crystal & symmetry & system & functional & cell volume per atom [Å³ per atom] & measured \\
\hline
BiGaO$_3$ & Cm, #8 & - & PBEsol & 13 & - \\
CuInAl$_3$GaO$_8$ & R3m, #160 & - & LDA & 10 & - \\
ordered GaP$_{0.2}$Sb$_{0.8}$ & I-4, #82 & - & r2SCAN & 27 & - \\
GaAl$_6$Sb$_3$As$_4$ & C2/m, #12 & - & PBEsol & 20 & - \\
Pt2Zn2Sn & P-3m1 & - & r2SCAN+SOC & 18 & - \\
Li$_2$HgSe$_2$ & I4/mmm, #139 & - & LDA & 22 & - \\
ordered Cd$_{0.8}$Hg$_{0.2}$Se$_{0.2}$Te$_{0.8}$ & Imm2, #44 & - & r2SCAN & 34 & - \\
alpha-MgSO$_4$ & - & - & PET-OMAD-S (machine-learned potential) & 11 & volume = 10.96 Å³/atom (4 K, diffraction) \\
W$_2$NbB$_2$ & P4/mbm, #127 & - & LAK & 12 & - \\
AlB$_3$N$_3$P & Cm, #8 & - & GFN1-xTB (tight binding) & 10 & - \\
Hf$_2$Co$_4$AgAu & I4/mmm, #139 & - & r2SCAN & 14 & - \\
Ir$_3$Ge & I4/mcm, #140 & - & PBEsol & 14 & - \\
Al$_2$S$_2$Te & I4$_1$md, #109 & - & r2SCAN & 26 & - \\
Cd3ZnSTe3 & R3m & -3% biaxial strain in the (11-20) plane & Stillinger-Weber (force field) & 29 & - \\
Hf4AuGeN2 & P-6m2 & - & r2SCAN & 16 & - \\
alpha-AgGaO$_2$ & - & -2% uniaxial strain along [0001] & PBEsol & 12 & unstrained AgGaO2 (Pna21): volume = 13.59 Å³/atom (293 K, diffraction) \\
SnGe2Pb2 & Cm & - & HISS & 31 & - \\
PbMgSeTe & R3m, #160 & - & LDA & 26 & - \\
ordered CsSnBr$_{0.5}$Cl$_{2.5}$ & Cm, #8 & - & r2SCAN+rVV10 & 33 & - \\
Cu$_2$ZrCl$_6$ & R3, #146 & - & r2SCAN+D3(BJ) & 23 & - \\
Ba$_6$TiO$_8$ & Fm-3m, #225 & - & PBEsol & 20 & - \\
ordered SrSe$_{0.5}$Te$_{0.5}$ & R-3m, #166 & - & LDA & 32 & - \\
CaGe$_2$Al$_2$ & P4/nmm, #129 & - & r2SCAN & 21 & CaGe2Al2 (P-3m1): volume = 21.68 Å³/atom (293 K, diffraction) \\
Nb$_2$Mo$_3$ & Fmmm, #69 & - & PET-OMat-S (machine-learned potential) & 17 & - \\
BaO & P6$_3$/mmc, #194 & - & HISS+SOC & 25 & - \\
Zn3CdO4 & P-43m & - & PBEsol & 13 & - \\
Ag2CO3 & P21/m & at 2.5 GPa & HSE06 & 13 & Ag2CO3 (P21/m) at ambient pressure: volume = 12.57 Å³/atom (diffraction) \\
ordered Mg$_{0.2}$Hg$_{0.8}$S$_{0.2}$Te$_{0.8}$ & Imm2, #44 & - & PBEsol & 32 & - \\
Sc$_2$MoAl$_3$ & R-3m, #166 & - & r2SCAN & 18 & - \\
TiWPtAl$_3$ & Amm2, #38 & - & PBEsol & 15 & - \\
ordered Sn$_{0.25}$Si$_{0.75}$ & P-3m1, #164 & - & GFN1-xTB (tight binding) & 24 & - \\
Cu2ZnSnS4 & I-42m & - & PBEsol & 19 & Cu2ZnSnS4 (I-4): volume = 20.02 Å³/atom (293 K, diffraction) \\